Simulation summary

According to HSE06+D3(BJ), Hf2SnSe6 [P-3m1] has a calculated energy gap of 0.87 eV.

According to SevenNet-0 (machine-learned potential), Ta2Nb2As5P3 [P1] has a G_VRH of 41.51 GPa, a Hill-averaged Young's modulus of 113.0 GPa, a highest phonon frequency at q = 0 for the cell used in the calculation of 312.6 cm-1, a ΔE_mix vs. Cm TaNbAs4 and Cm TaNbP4 of 23.54 meV atom⁻¹, a Poisson's ratio νH in the Hill approximation of 0.362 and a polycrystalline P-wave velocity of 4.918 km/s.

At the r2SCAN meta-GGA level, NbO [P-6m2] (remark: without LO-TO splitting) shows a highest Γ-point phonon frequency of 386 cm-1.

At the mBEEF level, Ti3MoSi2 [Cmmm] (remark: doubtful: it includes the strain energy of another functional's geometry) shows a ΔEf of -0.52 eV per atom.

According to DFT (PBEsol), KBrF2 [P63/mmc] has an orientationally averaged electronic relative permittivity εr,∞ of 2.221, a mean long-wavelength refractive index of 1.490 and a birefringence (ne − no) of 0.217.

At the PET-MAD-S 1.6+D3(BJ) (machine-learned potential) level, Cd4Mg3Se2Te5 [R3m] shows a G_VRH of 13.82 GPa, a Hill-averaged Young's modulus of 37.31 GPa, an elastic constant C11 of 63.25 GPa, an elastic constant C12 of 31.54 GPa, an elastic constant C13 of 28.29 GPa and an elastic constant C33 of 69.42 GPa.

According to DFT (PBEsol), Ga5N4Sb [Imm2] (remark: without LO-TO splitting) has a highest Γ-point phonon frequency of 648 cm-1.

According to r2SCAN+rVV10, 1T-TaSe2 (remark: without LO-TO splitting) has a highest Γ-point phonon frequency of 268 cm-1.

According to DFT (PBEsol), InAlP2 [R3m] (under biaxial strain of +3% in the (11-20) plane) (remark: doubtful) has an orientationally averaged electronic relative permittivity εr,∞ of 9.900 and a mean long-wavelength refractive index of 3.147. As measured, InAlP2 (alloy, F-43m) has a refractive index of 2.9251 (film, at 1735.21 nm, spectroscopic ellipsometry at 1.735 µm).

According to r2SCAN meta-GGA, Ag4SiGeTe6 [Cm] has a mean atomic volume of 31.0 Å³/atom.

At the PET-OMat-S+D3(BJ) (machine-learned potential) level, Cd2Zn3S2Te3 [R3m] (remark: without LO-TO splitting) shows a highest Γ-point phonon frequency of 311 cm-1.

According to r2SCAN meta-GGA, HfAuZn [P-6m2] has a ΔEf of -0.42 eV per atom.

At the TPSS level, Ag6SbAsO8 [P23] shows a ΔEf of -0.54 eV per atom.

At the PET-OMat-S (machine-learned potential) level, Ga4P2AsSb [P3m1] shows a mean atomic volume of 23.8 Å³/atom.

At the r2SCAN+D3(BJ) level, InGaSe2I2 [Cm] (under biaxial strain of -0.75% in the (010) plane) (remark: without LO-TO splitting) shows a highest Γ-point phonon frequency of 261 cm-1.

At the r2SCAN meta-GGA level, marcasite FeS2 [Pnnm] (-0.75% biaxial strain in the (001) plane) shows a frequency of the lowest Γ-point optical mode (negative values denote imaginary frequencies) of 213.7 cm-1, an isotropic average of the lattice thermal conductivity tensor at 300 K of 61.33 W m-1 K-1 and a mean phonon thermal conductivity κph at 300 K, excluding phonon-isotope scattering of 66.81 W m-1 K-1. Experimentally, unstrained FeS2 (pyrite, Pa-3) has a thermal conductivity of 37.9 W/(m K) (273 K).

At the r2SCAN meta-GGA level, Sr2TlIO6 [R3] shows a frequency of the lowest Γ-point optical mode (negative values denote imaginary frequencies) of 59.03 cm-1, an orientationally averaged electronic relative permittivity εr,∞ of 3.756, a mean long-wavelength refractive index of 1.938 and a birefringence (ne − no) of -0.035.

At the MS-B86bl level, La2Pt2Hg [Immm] (with the lattice vectors of La2Pt2Zn) shows an electronic density of states near the Fermi level (within about 0.2 eV) of 0.653 states/eV per atom.

According to r2SCAN meta-GGA, YAgSSe [R-3m] has a total (electronic + ionic) dielectric constant of 20.0.

According to HSE06 hybrid DFT, Na4Au2PAs [Amm2] has a mean atomic volume of 22.3 Å³/atom.

At the LAK level, YScAlN3 [P3m1] (uniaxial [1-100] strain of +1.6%) shows a mean atomic volume of 11.7 Å³/atom.

At the r2SCAN meta-GGA level, TiRh4 [I4/m] shows a mean atomic volume of 14.0 Å³/atom.

According to MACE-MPA-0 (machine-learned potential), VMnGa2 [F-43m] (remark: without LO-TO splitting) has a highest Γ-point phonon frequency of 212 cm-1.

According to HSE03, Pt8SnGe [C2/m] has an electronic density of states near the Fermi level (within about 0.2 eV) of 0.393 states/eV per atom.

According to mBEEF, CaZn2SSe2 [I-4m2] has a hole effective mass mh* harmonically averaged over directions of 1.121 m₀.

According to r2SCAN+D3(BJ), WMo2S5Te [P3m1] (+1% biaxial strain in the (0001) plane) (remark: without LO-TO splitting) has a highest Γ-point phonon frequency of 458 cm-1.

According to MACE-MPA-0 (machine-learned potential), V2Nb2CN3 [Amm2] has a mean atomic volume of 10.1 Å³/atom.

According to DFT (PBEsol), K6B2SbAsP2 [P1] has a bulk modulus K of 18 GPa.

At the PET-OMAD-S (machine-learned potential) level, Cs3TaS2Se2 [Fmm2] (remark: without LO-TO splitting) shows a highest Γ-point phonon frequency of 428 cm-1.

According to DFT (PBEsol), AgRhGeS4 [Imma] (remark: doubtful) has a total (electronic + ionic) dielectric constant of 16.4.

According to PET-OMat-S (machine-learned potential), TiCdGa2 [P4/mmm] has a ΔEf of -0.22 eV per atom.

At the evGW0@r2SCAN level, Ba3Hf2O7 [I4/mmm] (biaxially strained by +1.5% in the (100) plane, cell otherwise fixed) shows a calculated minimum vertical band gap of 5.200 eV.